DFT results

When MoCo2Si3 (P-4m2) is calculated with DFT-PBEsol, the lowest optical phonon at the zone centre (negative if imaginary) is 208.6 cm⁻¹.
We ran HSE06+D3(BJ) on MoWS2Se2 (P-6m2) and found that its calculated band gap is 1.22 eV. In experiments on MoWS2Se2 (alloy, P63/mmc), the optical gap is 1.74 eV (nanostructure, UV-Vis absorbance).
We ran DFT-r2SCAN on Al4NPAs2 (Amm2) (on the lattice of Ga4NPAs2) and found that its lowest optical phonon at the zone centre (negative if imaginary) is 71.16 cm⁻¹.
When MoW3Se12 (R-3) is calculated with DFT-PBEsol, the formation energy is -0.23 eV per atom.
We ran DFT-HSE06 on SnCaSr2Te2Se2 (P2/m) and found that its calculated band gap is 2.30 eV.
We ran DFT-PBEsol on Al2GaAs3 (Imm2) (at 2 GPa) (remark: without LO-TO splitting) and found that its highest zone-center phonon is 368 cm⁻¹.
We ran PET-OMAD-S (machine-learned potential) on InY2RbS4 (P-6m2) and found that its elastic constant C44 is 24.66 GPa, its Poisson's ratio (Hill average) is 0.262, its longitudinal speed of sound in a polycrystal is 4.446 km/s, its transverse speed of sound in a polycrystal is 2.526 km/s and its elastic Debye temperature is 284.2 K.
We ran DFT (LDA) on K2Te (Fm-3m) (+4.5% uniaxial strain along [001]) and found that its volume is 41.8 Å³ per atom. Experiment gives unstrained K2Te (Fm-3m) a volume of 45.15 Å³/atom (diffraction).
When Pt9NiMn2 (P-3m1) (+2.4% biaxial strain in the (0001) plane, other dimensions held) is calculated with DFT-r2SCAN (remark: without LO-TO splitting), the highest zone-center phonon is 195 cm⁻¹.
We ran DFT-PBEsol on rhombohedral TiBaO3 (R3m) (at 5 GPa) (remark: without LO-TO splitting) and found that its highest zone-center phonon is 506 cm⁻¹. In the lab, TiBaO3 (R3m) at ambient pressure shows a highest zone-centre phonon of 522 cm⁻¹ (single crystal, Raman scattering).
When AlGa2InO6 (P1) is calculated with DFT (LDA) (remark: doubtful: it includes the strain energy of another functional's geometry), the formation energy is -2.42 eV per atom.
When InNa2AsIBr5 (P1) is calculated with DFT-PBEsol (remark: doubtful), the static dielectric constant is 30.1.